r²SCAN predicts that Ca2LaTi2N5 in I4/mmm has a formation energy from the elements of -1.61 eV/atom.
r²SCAN gives ZnMn2O3 in P3m1 a formation energy from the elements of -1.81 eV/atom.
HSE gives Li3PS4 in P-43m a formation energy from the elements of -1.06 eV/atom.
In the lab, Sb2O3 (Pccn) shows a formation enthalpy of -1.469 eV/atom (298 K, assessed thermochemical value). r²SCAN predicts that valentinite (Sb2O3) has a formation energy from the elements of -1.40 eV/atom.
r2SCAN+U gives Fe2O(AsO4) in P21/c a formation energy from the elements of -1.56 eV/atom.
In the lab, ErH2 (Fm-3m) shows a formation enthalpy of -49 kcal/mol, or -0.708 eV/atom (298 K). GGA-PBE gives β-ErH2 a formation energy from the elements of -0.69 eV/atom.
r²SCAN gives Fe7As in C2/m a formation energy from the elements of -0.04 eV/atom.
r2SCAN+rVV10 gives ScInTe2 in P-3m1 a formation energy from the elements of -0.96 eV/atom.
r2SCAN+D3 gives (H3O)2Ca(SO4)2 in P-1 a formation energy from the elements of -1.55 eV/atom.
r2SCAN+D3 predicts that La3BiO4Cl4 in P4mm has a formation energy from the elements of -3.05 eV/atom.
r²SCAN gives CeV4B4 in Immm a formation energy from the elements of -0.64 eV/atom.
GGA-PBE gives V2CoB6 in P6/mmm a formation energy from the elements of -0.45 eV/atom.
r²SCAN gives CeNi2Al3 in P6/mmm a formation energy from the elements of -0.61 eV/atom.
r²SCAN predicts that Na2LaTiO4 in P2/c has a formation energy from the elements of -2.69 eV/atom.
r2SCAN+U gives LiMn2O2(PO4) in P-1 a formation energy from the elements of -2.28 eV/atom.
r²SCAN predicts that K2La2USe5 in R-3m has a formation energy from the elements of -1.96 eV/atom.